Simulation summary

compound; space group; functional; result; expt.
ordered ZnS0.8Se0.2; I-4; Stillinger-Weber (force field); "c44 31.28 GPa; maximum zone-centre phonon frequency ω_max of the modelled cell 459.9 cm-1; Poisson's ratio (Voigt–Reuss–Hill average) 0.339; polycrystalline longitudinal sound velocity 5.201 km s⁻¹; polycrystalline transverse sound velocity 2.569 km s⁻¹; Debye temperature from elastic constants 313.3 K"; -
Sc4Pd2AuIn; R-3m; MACE-MPA-0 (machine-learned potential); "c44 23.24 GPa; Poisson's ratio (Voigt–Reuss–Hill average) 0.331; polycrystalline longitudinal sound velocity 4.021 km s⁻¹; polycrystalline transverse sound velocity 2.020 km s⁻¹; Debye temperature from elastic constants 249.1 K"; -
NaFeO6I; P312; PBEsol; "c44 14.86 GPa; maximum site-projected spin moment 1.642 Bohr magnetons; Poisson's ratio (Voigt–Reuss–Hill average) 0.281; polycrystalline longitudinal sound velocity 4.816 km s⁻¹; polycrystalline transverse sound velocity 2.657 km s⁻¹; Debye temperature from elastic constants 379.8 K"; -
chalcopyrite CdSnP2; I-42d; PBEsol; "c44 41.04 GPa; Poisson's ratio (Voigt–Reuss–Hill average) 0.299; polycrystalline longitudinal sound velocity 4.659 km s⁻¹; polycrystalline transverse sound velocity 2.494 km s⁻¹; Debye temperature from elastic constants 283.3 K"; Debye temperature = 264 K (chalcopyrite)
KBr (potassium bromide); R3m; HSE06; "c44 7.86 GPa; Poisson's ratio (Voigt–Reuss–Hill average) 0.281; polycrystalline longitudinal sound velocity 2.980 km s⁻¹; polycrystalline transverse sound velocity 1.646 km s⁻¹; Debye temperature from elastic constants 163.6 K"; "KBr (Fm-3m): longitudinal speed of sound = 3.08 km/s (298 K), transverse speed of sound = 1.7 km/s (at 298 K); KBr (NaCl structure, Fm-3m): Debye temperature = 172 K (298 K, from elastic constants); KBr (rocksalt, Fm-3m): Poisson's ratio = 0.3"
Fr2RbNbTe4; I-42m; PBEsol; c44 -3.76 GPa; -
SrBe2P2; I4/mmm; PET-MAD-S 1.6+D3(BJ) (machine-learned potential); "c44 38.16 GPa; Poisson's ratio (Voigt–Reuss–Hill average) 0.227; polycrystalline longitudinal sound velocity 6.476 km s⁻¹; polycrystalline transverse sound velocity 3.850 km s⁻¹; Debye temperature from elastic constants 497.6 K"; -
Ag4Zn5; I4/mmm; PET-OMat-S (machine-learned potential); "c44 35.31 GPa; Poisson's ratio (Voigt–Reuss–Hill average) 0.405; polycrystalline longitudinal sound velocity 3.520 km s⁻¹; polycrystalline transverse sound velocity 1.406 km s⁻¹; Debye temperature from elastic constants 187.9 K"; -